First-principles data

vdW-DF2 gives tetragonal SrNa$_2$SbH in P4/mmm a mean atomic volume of 25.1 Å^3/atom.
DFT (PBEsol) gives rhombohedral ordered In$_{0.6}$Ga$_{0.4}$P$_{0.4}$Sb$_{0.6}$ in R3m a K$_0$ of 52 GPa.
DFT (r2SCAN) gives Y4ZrAl5 in P4/mmm a ρ of 4.280 g/cm³, a ⟨d$_{NN}$⟩ of 3.036 Å, an a of 3.605 Å, a lattice parameter c of 17.37 Å and a mean distance d$_{avg}$ of the 8 nearest atoms from the Zr site of 2.912 Å.
DFT (PBEsol) predicts that orthorhombic Ti$_2$Hf$_2$CN$_3$ in Pmmm has an average DOS within approximately ±0.2 eV of the Fermi level of 0.339 states/eV per atom, a Hill shear modulus of 190.5 GPa, a modulus of elasticity (Hill average) of 466.1 GPa, an isotropic Poisson ratio (VRH) of 0.224, a v$_L$ (polycrystal) of 7.344 km s⁻¹ and a transverse acoustic velocity v$_T$ in polycrystalline form of 4.383 km s⁻¹.
DFT (PBEsol) predicts that tetragonal PtBa$_2$Se in P4/mmm (remark: doubtful: two programs disagree under PBEsol) has an electron effective mass of 0.28 mₑ.
BLYP predicts that tetragonal AgSr$_2$ in I4/mmm has an enthalpy of formation of -0.26 eV atom⁻¹.
DFT (r2SCAN) predicts that anatase HfO$_2$ (pressurized to 6 GPa) has an a of 3.953 Å, a lattice parameter c of 10.31 Å, a ρ of 8.677 g/cm³, a ⟨d$_{NN}$⟩ of 2.033 Å, a minimum distance from Hf to its nearest neighbors of 2.033 Å and a distance from Hf to its farthest first-shell neighbor of 2.103 Å. Measurements on HfO2 (tetragonal, P42/nmc) at ambient pressure find a density of 10 g/cm³.
DFT (PBEsol) gives cubic NbAlO$_4$ in F-43m a Hill shear modulus of 20.38 GPa, a modulus of elasticity (Hill average) of 57.12 GPa, an elastic tensor component C$_{11}$ of 113.6 GPa, an elastic tensor component C$_{12}$ of 87.55 GPa and an elastic tensor component C$_{44}$ of 27.54 GPa.
PBE0 predicts that Fr2AuScBr2Cl4 in I4/mmm has a theoretical band gap of 4.20 eV.
DFT (PBEsol) predicts that tetragonal Al$_6$CuAg in P4/mmm (remark: without LO-TO splitting) has a highest Γ-point phonon frequency of 319 cm⁻¹.
DFT (r2SCAN) gives Cs2Cd2F4BrCl in I4mm an electron effective mass of 0.45 mₑ.
DFT (r2SCAN) predicts that monoclinic TiWSiGe$_3$ in C2 has a room-temperature resistivity of 54.6 uOhm cm.
DFT (r2SCAN) predicts that hexagonal CuSrGe in P6$_3$/mmc (+0.8% (11-20) biaxial strain) has an average DOS within approximately ±0.2 eV of the Fermi level of 0.706 states/eV per atom, a strain energy of 0.837 meV atom⁻¹ and an average in-plane stress (tensile positive) of 0.756 GPa.
DFT (r2SCAN) predicts that Y2ZnAl3 in P3m1 has an ab-plane electron-phonon resistivity at 300 K of 36.75 uOhm cm, a phonon-limited electrical resistivity ρ$_c$ at 300 K of 116.6 uOhm cm, an EPC constant λ of 0.650 and a 300 K electron mean free path of 5.167 nm.
DFT (PBEsol) predicts that 9R-ZnS has a mean atomic volume of 19.2 Å^3/atom. Experimentally, ZnS (4-layer polytype, P63mc) has a volume of 19.81 Å³/atom (diffraction).
PBEsol+D3(BJ) gives tetragonal Al$_3$AsSb$_2$ in I-4m2 (uniaxial strain ε = -1.5% along [001]) a mean atomic volume of 26.1 Å^3/atom.
DFT (PBEsol) predicts that cubic Pt$_3$PdZr$_4$Ge$_4$ in P-43m (remark: doubtful) has a static k value of 21.1.
hybrid DFT (HSE06) predicts that tetragonal Cu$_3$Mo in P4/mmm has an average DOS within approximately ±0.2 eV of the Fermi level of 0.349 states/eV per atom and a Fermi velocity averaged over the Fermi surface of 6.466 10⁵ m/s.
vdW-DF-cx predicts that triclinic Nb$_2$Pd$_3$O$_8$ in P-1 (remark: doubtful: it includes the strain energy of another functional's geometry) has an enthalpy of formation of -1.71 eV atom⁻¹.
WC predicts that cubic CoNi in Pm-3m has a magnetization M of 1.18 μB per atom. Experiment gives CoNi (alloy, Fm-3m) a saturation moment per atom of 1.235 μB (magnetic induction).
BEEF-vdW gives monoclinic AgAuRb$_2$Se$_2$ in C2/m a mean atomic volume of 38.9 Å^3/atom.
DFT (PBEsol) gives BeZn3SeTe3 in Amm2 (remark: doubtful) a mean clamped-ion dielectric constant of 8.300 and a static refractive index n(0) averaged over directions of 2.881.
MACE-MPA-0 (machine-learned potential) gives orthorhombic NiPtGeSi in Pmn2$_1$ a mean atomic volume of 14.6 Å^3/atom.
SG4 gives orthorhombic PtCa$_2$O$_4$ in Cmmm an electron effective mass of 1.33 mₑ.
DFT (PBEsol) predicts that trigonal ordered Cd$_{0.25}$Hg$_{0.25}$Zn$_{0.5}$Se in P3m1 (pressurized to 6 GPa) (remark: without LO-TO splitting) has a highest Γ-point phonon frequency of 255 cm⁻¹.
LDA (VWN) gives CrB-type NiB an average DOS within approximately ±0.2 eV of the Fermi level of 0.289 states/eV per atom and a Fermi velocity averaged over the Fermi surface of 4.435 10⁵ m/s.
vdW-DF-cx predicts that TiTaP in Pmmn (on the lattice of TiVP) has an average DOS within approximately ±0.2 eV of the Fermi level of 0.465 states/eV per atom.
DFT (PBEsol) gives monoclinic Bi$_2$Mn$_2$Ca in P2$_1$/m (remark: not the ground state) an average DOS within approximately ±0.2 eV of the Fermi level of 0.659 states/eV per atom, a near-E$_F$ spin polarization of -18.21 % and a highest spin moment of any atom of 3.483 Bohr magnetons. Experiment gives Bi2Mn2Ca (trigonal CaAl2Si2-type, P-3m1) an ordered moment of 3.85 μB (for Mn, neutron diffraction).
DFT (r2SCAN) predicts that Zr6WPt in I4/mmm (at 3 GPa) (remark: without LO-TO splitting) has a highest Γ-point phonon frequency of 208 cm⁻¹.
hybrid DFT (HSE06) gives Hf2NiGa in P4/mmm a K$_0$ of 133 GPa.
DFT (PBEsol) gives tetragonal AlWMoTi$_3$ in I4/mmm an average DOS within approximately ±0.4 eV of the Fermi level of 1.003 states/eV per atom, a Hill shear modulus of 57.72 GPa, a modulus of elasticity (Hill average) of 154.5 GPa, a Γ-point frequency of the computational cell's topmost phonon branch of 336.7 cm⁻¹, an energy of mixing ΔE$_{mix}$ (reference states: Ti$_3$Mo$_2$Al and Ti$_3$W$_2$Al, both in space group P4/mmm) of 2.151 meV atom⁻¹ and an isotropic Poisson ratio (VRH) of 0.338.
DFT (PBEsol) gives monoclinic BiScS$_3$ in P2$_1$/m a theoretical band gap of 0.99 eV.